First-principles data

When SnO2 (Pbca) (+1.5% (001) biaxial strain, out-of-plane dimension fixed) is calculated with rigid-ion Morse (force field) (remark: doubtful: this method may have relaxed the cell to another structure than the given one), the lowest optical phonon at the zone centre (negative if imaginary) is 51.19 cm⁻¹.

We ran r²SCAN on Pb3GeSn2 (P3m1) and found that its lattice constant a is 4.676 Å, its lattice constant c is 11.55 Å, its density is 7.074 g/cm³ and its mean distance to the nearest neighbour is 2.806 Å.

When Cu2CaTe2 (P-3m1) is calculated with HSE06, the calculated band gap is 1.92 eV.

We ran GGA-PBEsol on ordered MgS0.2Te0.8 (R3m) and found that its volume is 31.0 Å³/atom.

When double perovskite Ba2MgWO6 (Fm-3m) is calculated with rSCAN (remark: doubtful), the hole mass (harmonic mean over directions) is 1.627 m_e.

We ran rev-vdW-DF2 on GaAlO3 (R3m) (at 1.5 GPa) and found that its lattice constant a is 3.101 Å, its lattice constant c is 17.81 Å, its density is 4.860 g/cm³, its mean distance to the nearest neighbour is 1.907 Å, its shortest distance from Al to its first shell of neighbours is 1.985 Å and its longest distance from Al to its first shell of neighbours is 2.043 Å.

We ran GGA-PBEsol on BiNbO4 (C2/c) and found that its volume is 13.0 Å³/atom. When BiNbO4 (P-1) is measured, the volume is 13.55 Å³/atom (diffraction).

When BaSbO2Cl (Cmcm) is calculated with GGA-PBEsol, the mean electronic relative permittivity is 4.193 and the long-wavelength refractive index (mean over directions) is 2.048.

When Al2NP (P3m1) is calculated with HSEsol, the calculated band gap is 0.26 eV.

When Cu2LaCaAs2 (P-3m1) is calculated with optB88-vdW, the volume is 20.9 Å³/atom.

We ran optB86b-vdW on PdPt (R-3m) and found that its calculated band gap is 0.00 eV.

When ordered Li0.5Na0.5NbSe3 (Pmm2) is calculated with PBEsol+DMFT, the largest lasting moment of a d shell in the paramagnet is 0.083 μB, the largest instantaneous moment of a d shell is 1.682 μB and the mass enhancement of the quasiparticles is 1.040.

When Zn4TiTa (Pmmm) is calculated with HSE03, the volume is 15.3 Å³/atom.

When RuNiSrGe2 (I-4m2) ((001) biaxial strain, ε = -3%) is calculated with HSE06, the density of states within about 0.2 eV of the Fermi level is 0.221 states/eV per atom, the energy relative to the unstrained cell is 20.25 meV/atom and the mean in-plane stress, positive in tension is -5.775 GPa.

We ran HSE06 on CuRh (P4/nmm) (remark: doubtful: it includes the strain energy of another functional's geometry) and found that its formation energy is 0.02 eV/atom.

We ran GGA-PBEsol on AgTi (Pmma) ((010) biaxial strain, ε = -2.4%) and found that its lowest optical phonon at the zone centre (negative if imaginary) is 96.87 cm⁻¹.

We ran r²SCAN on Pb3BaO4 (I4mm) (same cell size and shape as SrPb3O4) and found that its calculated band gap is 2.28 eV.

We ran HSE06 on Y2PtIn (P4/mmm) and found that its density of states within about 0.2 eV of the Fermi level is 0.458 states/eV per atom.

We ran GGA-PBEsol on PbGe3Si (Imm2) (uniaxial strain ∥ [010]: +1.5%) and found that its lowest optical phonon at the zone centre (negative if imaginary) is 29.62 cm⁻¹.

When Co6Ti2ScLu3 (Cm) is calculated with GGA-PBEsol, the density of states within about 0.4 eV of the Fermi level is 0.702 states/eV per atom, the spin polarisation near the Fermi level is 5.05 %, the largest spin moment on one atom is 0.521 μB and the energy of mixing from Sc2TiCo3 and Lu2TiCo3 in the Cmmm structure is 5.345 meV/atom.

We ran r²SCAN on Ga2Mg3O6 (R3m) ((0001) biaxial strain, ε = -1.6%) and found that its volume is 10.8 Å³/atom.

When Ti6BSi2 (P-62m) is calculated with r²SCAN, the volume is 14.6 Å³/atom. Experimentally, it has a volume of 14.86 Å³/atom (diffraction).

When Si7C (Amm2) is calculated with GGA-PBEsol (remark: doubtful), the electron-phonon coupling constant λ is 0.121 and the electrons' mean free path at 300 K is 16.56 nm.

When Mo3ZrTi4C4 (R3m) is calculated with r²SCAN, the density of states within about 0.4 eV of the Fermi level is 0.801 states/eV per atom.